{"formula": "Mo2W", "sg": "#69", "case": "fixed NbMo2 cell", "xc": "PET-OMAD-S (machine-learned potential)", "lowest optical phonon at the zone centre (negative if imaginary) [cm⁻¹]": 124.7}
{"formula": "NiSi", "sg": "#59", "case": "[010]–[100] shear strain: +3%", "xc": "PBEsol", "remark": "without LO-TO splitting", "top optical phonon [cm⁻¹]": 418, "observed": "NiSi (Pnma): highest zone-centre phonon = 398 cm⁻¹ (film, Raman scattering at room temperature)"}
{"formula": "SiC3N4", "sg": "Pm", "xc": "PBEsol", "volume [Å³ per atom]": 7.4}
{"formula": "Al3Co4Ge", "sg": "#123", "xc": "HISS", "remark": "doubtful: the cells may be in different spin or electronic states, so their differences needn't come from the stated change", "lowest optical phonon at the zone centre (negative if imaginary) [cm⁻¹]": -417.3}